HfTiN2 (P4/mmm, tetragonal) by DFT (LDA) → computed band gap 0.00 eV
NbAlN (P4/nmm) by DFT-PBE → volume 13.2 Å³ per atom
W3Ru (P2/m, monoclinic) by WC → computed band gap 0.00 eV
PbHfO3 (P4mm, tetragonal) by DFT-PBE → formation energy -2.55 eV per atom
CoCu5Sn6 (R-3, rhombohedral), +1.5% (0001) biaxial strain by AM05 → computed band gap 0.00 eV
HfTi2IrSi4 (Pm, monoclinic), +1.5% (001) biaxial strain by DFT-PBEsol → longest distance from Ti to its first shell of neighbours 2.776 Å, strain normal to the (001) plane -1.742 %
Sn3GeO8 (Immm), +1.5% uniaxial strain along [010] by rigid-ion Morse (force field) → energy relative to the unstrained cell 2.720 meV/atom, uniaxial stress, positive in tension 5.063 GPa
NbAs (I4_1md, tetragonal), +2% (110) biaxial strain by DFT (LDA) → computed band gap 0.00 eV [measured: unstrained NbAs (I41md): band gap = 0 eV (metallic, no gap)]
IrNiGe2 (Pmc2_1, orthorhombic) by DFT-PBE (remark: doubtful: it includes the strain energy of another functional's geometry) → formation energy -0.29 eV per atom
Pb3ZrNb2O9 (P4/mmm, tetragonal), +1% (001) biaxial strain by PET-OMat-S (machine-learned potential) → energy relative to the unstrained cell 2.875 meV/atom, mean in-plane stress, positive in tension 3.183 GPa
Bi2TiWO8 (C2, monoclinic) by MS2 (remark: doubtful: it includes the strain energy of another functional's geometry) → formation energy -2.00 eV per atom
PbF2 (Fm-3m) by PET-OMAD-S (machine-learned potential) → volume 17.1 Å³ per atom [measured: volume = 17.46 Å³/atom (diffraction)]